Computed values

Task: estimate the HSE06 hybrid DFT result for the (100) surface of AgSbS2 [Pnma] (12.4 Å film).
Answer: theoretical smallest direct gap 1.332 eV
Experimentally, bulk AgSbS2 (miargyrite, monoclinic, Cc) has a band gap of 1.72 eV (powder, diffuse reflectance spectroscopy).

Task: estimate the HISS result for RaSrCdSb2 [Cmc21].
Answer: theoretical smallest direct gap 1.201 eV and m_h* (harmonic average over directions) 0.260 mₑ